Simulation summary

crystal	space group	system	experiment	functional	result
Zr₂CuO₅(1 0 0) slab	P1̄	-	-	r2SCAN+U+rVV10	ionization potential 5.7 eV
Si₄O₇S₂	C2/c	-	-	DFT (r2SCAN)	formation energy -2.5 eV per atom
Ba2Pt2In	C2/c	-	-	DFT (r2SCAN)	formation energy -0.8 eV per atom
Pd₂₃RhCs₆Te₁₂(0 0 1) slab	Cm	-	-	RPBE	surface energy 0.1 J/m²
Ti₃Li₂N₄	R3̄m	-	-	DFT (r2SCAN)	formation energy -1.5 eV per atom
Al₁₃Ta₂Hf₂NaSi	P4/nmm	-	-	DFT-PBEsol	volume 17 Å³ per atom
Ir₂RbB₂	I4/mmm	-	-	r2SCAN+rVV10	bulk modulus 76 GPa
Ac4Pd2ThTe8	I-4	-	-	r2SCAN+rVV10	volume 33 Å³ per atom
Mg₅Si₃(0001) slab	P6₃/m	slab: large	-	RPBE	adsorption energy of H by RPBE -0.39 eV
Ga₂BeSiAs₄(1 0 0) slab	I4̄	slab: large	-	the study of adsorption in HSE06 (starting from r2SCAN's structures)	adsorption energy of CO by HSE06 -0.89 eV
RuTeSe	Pbca	-	-	DFT (r2SCAN)	volume 20 Å³ per atom
orthorhombic sodium tantalate	Pnma	-	-	DFT (r2SCAN)	shear modulus 103 GPa; Young's modulus 247 GPa
TiSi3C4	R3m	-	-	DFT (r2SCAN)	density 3.56 g/cm³; energy above competing phases 210 meV/atom; cohesive energy 6.40 eV/atom
ScP₂O₂N₃(1 1 1̄) slab	P2₁/c	-	-	DFT (r2SCAN)	surface energy 1.4 J/m²
Be₃Cu₁₃Ge₂	P6̄m2	-	-	DFT (r2SCAN)	formation energy 0.0 eV per atom
BeCo₂FeSi₂	Cmmm	Hᵢ defect	-	DFT (r2SCAN)	binding energy of one added H atom -0.54 eV; volume that one added H atom takes up 2.3 Å³; change of the cell's net moment with one H atom added 0.82 μB
SrLaGaO4	Cmcm	interstitial H	-	r2SCAN, against HSE06's band edges	defect's donor level, below the conduction-band bottom 1.47 eV; defect's acceptor level, above the valence-band top 3.36 eV; defect's deepest level, from the nearer band edge 1.47 eV; formation energy of interstitial H⁺ at the valence-band top, from H2 gas -1.78 eV
ZrInCuSe₂S	P3̄m1	-	-	r2SCAN+rVV10	bulk modulus 39 GPa
Sr₃SbBr₃(1 0 0) slab	I4₁32	-	-	DFT (r2SCAN)	surface energy 0.3 J/m²
Pd₂LaBa	P2₁/m	-	-	DFT (r2SCAN)	mean surface energy of the equilibrium shape 0.60 J/m²; share of the equilibrium shape on its main form of face 28 %; flatness of the equilibrium shape 1.13; elongation of the equilibrium shape 1.2; sphericity of the equilibrium shape 0.89; formation energy of a 5 nm particle -0.579 eV per atom
Au₅PtPd₁₄Nb₇(0 0 1) slab	Cm	slab: large	-	BEEF-vdW, on RPBE's structures	adsorption energy of OH by BEEF-vdW 0.89 eV
MoNaCsO₄(1 0 0) slab	F4̄3m	-	-	r2SCAN+rVV10	ionization potential 7.0 eV
CuIr₂B(0001) slab	P6₃/mmc	slab: large	-	DFT (r2SCAN)	adsorption energy of H2O by r2SCAN -0.56 eV; adsorption energy of NH3 by r2SCAN -1.21 eV; adsorption energy of H2O less that of NH3 by r2SCAN 0.65 eV
Sr₃Si₂O₇	P2₁/c	-	-	hybrid DFT (HSE06)	calculated band gap 5.8 eV
CrCoO₃	R3̄	-	-	hybrid DFT (HSE06)	largest atomic moment 2.39 μB; magnetisation 0.00 T; lead of parallel spins over the best other order -66 meV per magnetic atom
AlMoP₃O₁₂	R3̄	Agᵢ defect	-	DFT (r2SCAN)	volume that one added Ag atom takes up 9.7 Å³; change of the cell's net moment with one Ag atom added 0.99 μB
Ti2Fe3Sn	P-3m1	-	-	DFT (r2SCAN)	formation energy -0.2 eV per atom
FeNi5Ge3	P63/mcm	(0001) surface	-	DFT (r2SCAN)	surface energy 1.4 J/m²
In₂Cu₅Lu₃O₁₀	C2/m	-	-	DFT (r2SCAN)	net magnetic moment 0.0 μB per atom
Rh₁₆Co₅Ge₇	P4/mmm	-	-	DFT (r2SCAN)	largest atomic moment 2.42 μB; magnetisation 0.45 T; size of the spin polarisation at Fermi level 3 %; lead of parallel spins over the best other order 19 meV per magnetic atom
potassium metavanadate	Cm	-	KVO3 (Pbcm): volume = 15.87 Å³/atom (diffraction)	DFT (r2SCAN)	volume 13 Å³ per atom
ZnMo₁₀Ta₅Ge₅C₁₂	P31m	-	-	DFT (r2SCAN)	shear modulus 116 GPa; Young's modulus 300 GPa